{"formula": "rhombohedral Bi2Sr3Se4Te2", "sg": "R-3m, no. 166", "xc": "mTASK", "calculated smallest direct gap [eV]": 1.627}
{"formula": "Y2ScAlN4", "sg": "R3m", "xc": "HSE06", "calculated smallest direct gap [eV]": 2.250}
{"formula": "CaAl2O4", "sg": "P6322", "xc": "HSE06", "calculated smallest direct gap [eV]": 5.085}
{"formula": "monoclinic SnHgAg2S3Se", "sg": "Cm, no. 8", "xc": "PBE0-1/3", "calculated smallest direct gap [eV]": 1.998}
{"formula": "monoclinic ZnPb3Te4", "sg": "C2/m, no. 12", "xc": "HSE06", "calculated smallest direct gap [eV]": 1.167}
{"formula": "monoclinic SnGe2Br6", "sg": "C2/m, no. 12", "xc": "GW (G0W0 from HSE06)", "calculated smallest direct gap [eV]": 3.258}
{"formula": "ScAl3N4", "sg": "Amm2", "case": "+1% biaxial strain in the (010) plane", "xc": "M06-HF", "calculated smallest direct gap [eV]": 9.716}
{"formula": "tetragonal Zn5CdS6", "sg": "P-4m2, no. 115", "xc": "DD-r2SCANH", "calculated smallest direct gap [eV]": 3.559}
{"formula": "BaSrHgAs2", "sg": "Cmc21", "xc": "r2SCAN0+SOC", "calculated smallest direct gap [eV]": 1.385}
{"formula": "tetragonal Ag3LiI4", "sg": "I-42m, no. 121", "case": "+3% biaxial strain in the (001) plane, other dimensions held", "xc": "TM", "calculated smallest direct gap [eV]": 1.997}
{"formula": "beta-HgCu2I4", "sg": "I-42m, no. 121", "case": "-3% uniaxial strain along [001]", "xc": "HSE06", "calculated smallest direct gap [eV]": 1.951, "energy relative to the unstrained cell [meV/atom]": 1.466, "uniaxial stress, positive in tension [GPa]": -0.440, "experiment": "HgCu2I4 (I-42m): band gap 1.96 eV (film, optical measurement)"}
{"formula": "trigonal Mg2SrS3", "sg": "P-3m1, no. 164", "xc": "OFR2", "calculated smallest direct gap [eV]": 3.230}
{"formula": "monoclinic Rb3BAs2", "sg": "C2/c, no. 15", "case": "+5.4% shear strain between [001] and [010]", "xc": "B3PW91", "calculated smallest direct gap [eV]": 2.892}
{"formula": "tetragonal PbSiO4", "sg": "P-421m, no. 113", "case": "on the lattice of SnSiO4", "xc": "DD-PBE0", "calculated smallest direct gap [eV]": 3.029}
{"formula": "ZrTi2GeO8", "sg": "I-4", "case": "on the lattice of Hf2ZrGeO8", "xc": "PBEsol0", "calculated smallest direct gap [eV]": 4.618}
{"formula": "KAu", "sg": "Fm-3m", "xc": "LDA", "calculated smallest direct gap [eV]": 1.944}